Simulation summary

Calculations on PdCuAuSn in F-43m (at 5 GPa) with PBEsol yield an a-axis lattice constant of 6.295 angstrom, a mass density of 12.93 g cm⁻³ and a mean nearest-neighbour (NN) spacing of 2.726 angstrom.
Calculations on PdSeS in Pca21, no. 29 (-3% strain applied along the [010] axis) with rev-vdW-DF2 yield an a-axis lattice constant of 5.722 angstrom, a unit-cell parameter b of 7.163 angstrom, a cell length c of 5.797 angstrom, a mass density of 6.079 g cm⁻³, a mean nearest-neighbour (NN) spacing of 2.302 angstrom and a minimum first-shell distance around Pd of 2.368 angstrom.
With PBE, we obtain for SnInCu6 in P4/mmm, no. 123 an a-axis lattice constant of 3.869 angstrom, a cell length c of 7.763 angstrom, a mass density of 8.784 g cm⁻³, a mean nearest-neighbour (NN) spacing of 2.736 angstrom, a minimum first-shell distance around Sn of 2.736 angstrom and a distance from Sn to its farthest first-shell neighbor of 2.737 angstrom.
With r2SCAN, we obtain for PbSrTl2I6 in C2/m, no. 12 ((001)-plane biaxial strain: -1.5%) an a-axis lattice constant of 15.11 angstrom, a unit-cell parameter b of 4.631 angstrom, a cell length c of 12.11 angstrom, a mass density of 5.745 g cm⁻³, a mean nearest-neighbour (NN) spacing of 3.287 angstrom and a minimum first-shell distance around I of 3.225 angstrom.
Calculations on trigonal Te in P3221 (+1.2% uniaxial strain along [0001]) with PBE+D3(BJ) yield an a-axis lattice constant of 4.290 angstrom, a cell length c of 6.045 angstrom, a mass density of 6.599 g cm⁻³, a mean nearest-neighbour (NN) spacing of 2.918 angstrom, a minimum first-shell distance around Te of 2.918 angstrom and a distance from Te to its farthest first-shell neighbor of 2.918 angstrom. When unstrained Te (hexagonal (trigonal symmetry), P3121) is measured, the density is 6.24 g/cm³ (298 K). When unstrained Te (hexagonal, P3121) is measured, a = 4.457, c = 5.927 Å.
Calculations on WC-type TaAs ((0001)-plane biaxial strain: +1.5%) with PBE yield an a-axis lattice constant of 3.468 angstrom, a cell length c of 3.445 angstrom, a mass density of 11.84 g cm⁻³, a mean nearest-neighbour (NN) spacing of 2.641 angstrom, a minimum first-shell distance around Ta of 2.641 angstrom and a distance from Ta to its farthest first-shell neighbor of 2.641 angstrom.
Calculations on MgCdZn2S4 in P3m1 with PBE yield an a-axis lattice constant of 3.977 angstrom, a cell length c of 13.06 angstrom, a mass density of 3.673 g cm⁻³ and a mean nearest-neighbour (NN) spacing of 2.399 angstrom.
With r2SCAN, we obtain for Ti2CaBaO6 in Pmm2, no. 25 (+4.5% strain applied along the [010] axis) an a-axis lattice constant of 3.879 angstrom, a unit-cell parameter b of 8.154 angstrom, a cell length c of 3.957 angstrom, a mass density of 4.897 g cm⁻³, a mean nearest-neighbour (NN) spacing of 2.059 angstrom and a minimum first-shell distance around O of 1.838 angstrom.
With PBEsol, we obtain for Sn3Si7 in R3m, no. 160 ((0001)-plane biaxial strain: -0.75%) an a-axis lattice constant of 4.046 angstrom, a cell length c of 50.30 angstrom, a mass density of 3.861 g cm⁻³, a mean nearest-neighbour (NN) spacing of 2.449 angstrom, a minimum first-shell distance around Sn of 2.530 angstrom and a distance from Sn to its farthest first-shell neighbor of 2.597 angstrom.
With PBE+D3(BJ), we obtain for 3R-MoS2 an a-axis lattice constant of 3.153 angstrom, a cell length c of 17.99 angstrom, a mass density of 5.147 g cm⁻³, a mean nearest-neighbour (NN) spacing of 2.400 angstrom, a minimum first-shell distance around Mo of 2.399 angstrom and a distance from Mo to its farthest first-shell neighbor of 2.400 angstrom. In experiments on MoS2 (R3m), a = 3.16, c = 18.45 Å (diffraction) and the density is 5.0098 g/cm³ (3R, single crystal).
Calculations on Mo6TaTi in P4/mmm, no. 123 with PBE yield an a-axis lattice constant of 4.493 angstrom, a cell length c of 6.356 angstrom, a mass density of 10.41 g cm⁻³, a mean nearest-neighbour (NN) spacing of 2.749 angstrom, a minimum first-shell distance around Ta of 2.758 angstrom and a distance from Ta to its farthest first-shell neighbor of 2.758 angstrom.
Calculations on a sheet of WVS4 with PBE yield an a-axis lattice constant of 3.191 angstrom, a unit-cell parameter b of 5.540 angstrom, a mean nearest-neighbour (NN) spacing of 2.378 angstrom and a separation of the outermost nuclei along the surface normal of 3.052 angstrom.
Calculations on AlCdS2Cl in P2/m, no. 10 (under 3 GPa) with r2SCAN yield an a-axis lattice constant of 4.186 angstrom, a unit-cell parameter b of 3.416 angstrom, a cell length c of 7.693 angstrom, a mass density of 3.676 g cm⁻³, a mean nearest-neighbour (NN) spacing of 2.418 angstrom and a minimum first-shell distance around S of 2.295 angstrom.
Calculations on AlNb3C2 in P63/mmc, no. 194 ((0001)-plane biaxial strain: -1%) with r2SCAN yield an a-axis lattice constant of 3.085 angstrom, a cell length c of 19.34 angstrom, a mass density of 6.872 g cm⁻³, a mean nearest-neighbour (NN) spacing of 2.301 angstrom, a minimum first-shell distance around C of 2.179 angstrom and a distance from C to its farthest first-shell neighbor of 2.221 angstrom.
Calculations on Ge5Si3 in P3m1, no. 156 with PBE yield an a-axis lattice constant of 3.986 angstrom, a cell length c of 13.08 angstrom, a mass density of 4.127 g cm⁻³ and a mean nearest-neighbour (NN) spacing of 2.427 angstrom.
Calculations on ReMoNb2S8 in Pmm2, no. 25 (+0.8% strain applied along the [100] axis) with PBE+D3(BJ) yield an a-axis lattice constant of 3.230 angstrom, a unit-cell parameter b of 11.92 angstrom, a cell length c of 5.544 angstrom, a mass density of 5.637 g cm⁻³, a mean nearest-neighbour (NN) spacing of 2.408 angstrom and a minimum first-shell distance around Nb of 2.439 angstrom.
Calculations on Cd2Co9Er in R-3m, no. 166 with PBE yield an a-axis lattice constant of 4.913 angstrom and a cell length c of 23.64 angstrom.
With PBEsol, we obtain for MoWC2 in P63/mmc, no. 194 ((0001)-plane biaxial strain: -1.5%) an a-axis lattice constant of 2.853 angstrom, a cell length c of 11.42 angstrom, a mass density of 12.53 g cm⁻³, a mean nearest-neighbour (NN) spacing of 2.172 angstrom, a minimum first-shell distance around W of 2.194 angstrom and a distance from W to its farthest first-shell neighbor of 2.194 angstrom. Measurements on unstrained MoWC2 (hexagonal P6_3/mmc, P63/mmc) find a = 2.907, c = 11.372 Å (ceramic, X-ray diffraction).
With PBEsol, we obtain for PtTiSi in Pnma, no. 62 ((010)-plane biaxial strain: -2%) an a-axis lattice constant of 6.176 angstrom, a unit-cell parameter b of 3.854 angstrom, a cell length c of 7.179 angstrom, a mass density of 10.54 g cm⁻³, a mean nearest-neighbour (NN) spacing of 2.429 angstrom and a minimum first-shell distance around Si of 2.355 angstrom. When PtTiSi (Pnma) is measured, a = 6.336, b = 3.802, c = 7.337 Å (powder XRD, on the paper's own axes).
With PBEsol, we obtain for SrPbRu2O6 in I-42m (-2% biaxial strain in the (110) plane) an a-axis lattice constant of 5.502 angstrom, a cell length c of 7.781 angstrom, a mass density of 8.367 g cm⁻³, a mean nearest-neighbour (NN) spacing of 2.062 angstrom, a minimum first-shell distance around O of 1.943 angstrom and a distance from O to its farthest first-shell neighbor of 2.024 angstrom.
With PBE, we obtain for Cu5Ni5Y2 in Pmmm, no. 47 an a-axis lattice constant of 3.962 angstrom, a unit-cell parameter b of 4.992 angstrom and a cell length c of 8.615 angstrom.
With PBEsol, we obtain for WMo in Cmme (at 6 GPa) an a-axis lattice constant of 3.122 angstrom, a unit-cell parameter b of 4.419 angstrom, a cell length c of 8.844 angstrom, a mass density of 15.23 g cm⁻³, a mean nearest-neighbour (NN) spacing of 2.699 angstrom and a minimum first-shell distance around W of 2.705 angstrom.
Calculations on Ba3Ti2SnO9 in Amm2 with PBE yield an a-axis lattice constant of 4.081 angstrom, a unit-cell parameter b of 17.29 angstrom, a cell length c of 5.768 angstrom, a mass density of 6.286 g cm⁻³ and a mean nearest-neighbour (NN) spacing of 2.151 angstrom.
Calculations on CaAgZn in C2/m (-0.75% biaxial strain in the (001) plane) with PBEsol yield an a-axis lattice constant of 10.48 angstrom, a unit-cell parameter b of 4.518 angstrom, a cell length c of 7.214 angstrom, a mass density of 5.619 g cm⁻³, a mean nearest-neighbour (NN) spacing of 2.766 angstrom and a minimum first-shell distance around Ca of 3.108 angstrom.
With PBEsol, we obtain for InTaO4 in P-4m2 (at 2 GPa) an a-axis lattice constant of 3.496 angstrom, a cell length c of 5.386 angstrom, a mass density of 9.073 g cm⁻³, a mean nearest-neighbour (NN) spacing of 2.018 angstrom and a Ta-site bond length averaged over the 4 nearest neighbours of 1.956 angstrom.
With PBEsol, we obtain for Sr2SnZrO6 in P4/mmm an a-axis lattice constant of 5.768 angstrom, a cell length c of 4.108 angstrom, a mass density of 5.845 g cm⁻³, a mean nearest-neighbour (NN) spacing of 2.207 angstrom, a minimum first-shell distance around O of 2.028 angstrom and a distance from O to its farthest first-shell neighbor of 2.054 angstrom.
Calculations on Cu2CdMgO4 in Pm, no. 6 (Pm configuration, 62% heteroatomic pairs) with PBEsol yield an a-axis lattice constant of 5.281 angstrom, a unit-cell parameter b of 3.320 angstrom, a cell length c of 5.621 angstrom, a mass density of 5.556 g cm⁻³ and a mean nearest-neighbour (NN) spacing of 1.967 angstrom.
Calculations on Sn5Fe5Ti4Sc in R3m, no. 160 with PBE yield an a-axis lattice constant of 4.291 angstrom and a cell length c of 52.95 angstrom.
With r2SCAN, we obtain for SiO2 in Pccn, no. 56 ((100)-plane biaxial strain: +1%) an a-axis lattice constant of 4.670 angstrom, a unit-cell parameter b of 8.146 angstrom, a cell length c of 8.674 angstrom, a mass density of 2.419 g cm⁻³, a mean nearest-neighbour (NN) spacing of 1.612 angstrom and a minimum first-shell distance around Si of 1.607 angstrom. When unstrained SiO2 (amorphous, fused quartz fiber) is measured, the density is 2.2 g/cm³.
With PBE, we obtain for Ti2CS in P63/mmc, no. 194 (under 2 GPa) an a-axis lattice constant of 3.192 angstrom, a cell length c of 11.22 angstrom, a mass density of 4.689 g cm⁻³, a mean nearest-neighbour (NN) spacing of 2.241 angstrom, a minimum first-shell distance around S of 2.501 angstrom and a distance from S to its farthest first-shell neighbor of 2.501 angstrom. When Ti2CS (211 MAX phase, P63/mmc) at ambient pressure is measured, a = 3.216, c = 11.22 Å and the density is 4.62 g/cm³.
Calculations on NbTaScLuO8 in P2, no. 3 ((010)-plane biaxial strain: +4.5%) with PBEsol yield an a-axis lattice constant of 5.132 angstrom, a unit-cell parameter b of 5.454 angstrom, a cell length c of 5.378 angstrom, a mass density of 6.866 g cm⁻³, a mean nearest-neighbour (NN) spacing of 1.990 angstrom and a minimum first-shell distance around Lu of 2.199 angstrom.
With PBE, we obtain for ScInN2 in Cm (-2.25% uniaxial strain along [010]) an a-axis lattice constant of 16.89 angstrom, a unit-cell parameter b of 3.204 angstrom, a cell length c of 5.700 angstrom, a mass density of 6.418 g cm⁻³, a mean nearest-neighbour (NN) spacing of 2.262 angstrom and a minimum first-shell distance around In of 2.305 angstrom.